[DFT (PBEsol)] Zn3BeS3Se in R3m: mean atomic volume = 19 Å³ per atom
[PET-OMAD-S (machine-learned potential)] CuW in P4/mmm: mean atomic volume = 14 Å³ per atom
[DFT (PBEsol)] potassium fluoride in Fm-3m: mean atomic volume = 19 Å³ per atom [expt.: volume 19.11 Å³/atom (diffraction)]
[MACE-MPA-0 (machine-learned potential)] CuNiCo in I4mm: mean atomic volume = 11 Å³ per atom
[DFT (PBEsol)] Ga2InAs3 in Cmc21: mean atomic volume = 24 Å³ per atom
[r2SCAN meta-GGA] Hf2CN in P4/mmm: mean atomic volume = 12 Å³ per atom
[DFT (PBE)] Zr6ScMgSi8 in C2: mean atomic volume = 18 Å³ per atom
[SevenNet-l3i5 (machine-learned potential)] ordered Ga0.5Al0.5Bi in P3m1: mean atomic volume = 33 Å³ per atom
[DFT (PBEsol)] luzonite-type In0.25Ga0.75As: mean atomic volume = 24 Å³ per atom
[PET-MAD-S 1.6 (machine-learned potential)] L12 zirconium trialuminide in Pm-3m: mean atomic volume = 17 Å³ per atom [expt.: ZrAl3 (I4/mmm): volume 17.28 Å³/atom (diffraction)]
[r2SCAN+rVV10] ordered ThSi0.5Ge0.5 in Pmc21: mean atomic volume = 25 Å³ per atom
[MACE-MPA-0 (machine-learned potential)] Zr2TiHfSi4O16 in C2: mean atomic volume = 10 Å³ per atom
[DFT (PBEsol)] yttrium nickel borocarbide in I4/mmm: mean atomic volume = 11 Å³ per atom
[PET-OMAD-S (machine-learned potential)] HfMoSi in Pnma: mean atomic volume = 16 Å³ per atom
[DFT (PBE)] Zr2HfCN2 in I4mm: mean atomic volume = 12 Å³ per atom
[DFT (PBEsol)] Zn5CdS4Se2 in Cm: mean atomic volume = 21 Å³ per atom
[DFT (PBE)] Ge4BiSb3Te10 in Pm: mean atomic volume = 33 Å³ per atom
[PET-OMat-S (machine-learned potential)] ordered NiAl0.5In2.5 in P2/m: mean atomic volume = 21 Å³ per atom
[DFT (PBEsol)] ordered Mg0.75Zn0.25O in Pm-3m: mean atomic volume = 9 Å³ per atom
[vdW-DF-C09] Ba6N2BiSb in P-6m2: mean atomic volume = 32 Å³ per atom
[DFT (PBE)] ordered GeTe0.25Se0.75 in R3m: mean atomic volume = 25 Å³ per atom
[SevenNet-0 (machine-learned potential)] ReSTe in F-43m: mean atomic volume = 23 Å³ per atom [expt.: volume 21.11 Å³/atom (296 K, diffraction)]
[DFT (PBEsol)] zincblende indium bismuthide: mean atomic volume = 38 Å³ per atom [expt.: InBi (P4/nmm): volume 29.88 Å³/atom (diffraction)]
[r2SCAN meta-GGA] Sn2GeSi3N8 in Pm: mean atomic volume = 13 Å³ per atom